{"formula": "Th₃CO₄", "sg": "R3̄m, rhombohedral", "xc": "r2SCAN, harmonic", "lowest Γ-point optical phonon frequency (r2SCAN, negative if imaginary) [1/cm]": 78, "largest vibrational wavenumber at the Brillouin-zone centre (r2SCAN, LO shift omitted) [1/cm]": 535, "DFT (r2SCAN) frequency of the lowest-lying period-doubling lattice mode (imaginary taken as negative) [1/cm]": 48, "r2SCAN most negative phonon frequency (0 if no imaginary modes) [1/cm]": 0, "maximum phonon frequency (r2SCAN) [1/cm]": 582, "mean vibrational frequency from the r²SCAN functional [1/cm]": 278}
{"formula": "SrMnGe", "sg": "P4/nmm", "xc": "r2SCAN", "atomic volume [A^3/atom]": 24.1, "experiment": "volume = 24.26 Å³/atom (diffraction)"}